(001)-oriented pyrite-type Bi2Pt surface (space group Pa-3), 13.4 Å film by rev-vdW-DF2 → N(E) within ~0.2 eV of E_F 0.364 states/eV per atom
(010)-oriented Al2Ti surface (space group Cmmm), 12.1 Å film by DFT-PBEsol → N(E) within ~0.2 eV of E_F 0.465 states/eV per atom
InCuS2 (space group P63/mmc) by DFT (r2SCAN) → volume per atom 23 Å³/atom; vs observed: InCuS2 (I-42d): volume 21.04 Å³/atom (diffraction)
trigonal IrTe2, Sb incorporated on the Te sublattice, 1 in 18 by rev-vdW-DF2 → N(E) within ~0.4 eV of E_F 0.563 states/eV per atom
(11-20)-oriented ordered InP0.5As0.5 surface (space group P3m1), 6.3 Å film by PBE0@PBE → theoretical VBM–CBM gap 2.4 eV
AgLiS (space group Cmcm), (100) surface, 9.0 Å film by PBE0@PBE → theoretical VBM–CBM gap 3.7 eV
Mg4ZnO5 (space group C2/m), (100) surface, 17.2 Å film by DFT-PBEsol → surface energy γ 3.1 J/m^2
CaMg2Cl6 (space group C2/m), 2D slab, 2 layers by optB88-vdW → CBM depth below vacuum 2.9 eV
Ni2PtFe (space group Pmmm) by DFT-PBEsol → net spin moment 1.1 μB/atom
NbTi5N6 (space group P-3m1), C incorporated on the N sublattice (site 2 of 3), 16.7% C by DFT-PBEsol → N(E) within ~0.4 eV of E_F 0.381 states/eV per atom
PdBr2 (space group C2/c), Te incorporated on the Br sublattice, 6.25% Te by DFT-PBEsol → theoretical E_LUMO − E_HOMO 0.000 eV
InAlN2 (space group Pmc21), (010) surface, 17.3 Å film by RPBE → CBM depth below vacuum 3.9 eV
diamond cubic Si (space group Fd-3m) by rVV10 → highest Γ-point phonon frequency of the simulation cell 498.9 cm⁻¹
MoTaN (space group P4/nmm), O incorporated on the N sublattice, 1 in 8 by DFT (r2SCAN) → substitutional energy -0.9 eV
WGeSi (space group Amm2) by r2SCAN+SOC → N(E) within ~0.4 eV of E_F 0.162 states/eV per atom
MoOs (space group P-6m2), (11-20) surface, 6.9 Å film by DFT-PBE → N(E) within ~0.2 eV of E_F 1.004 states/eV per atom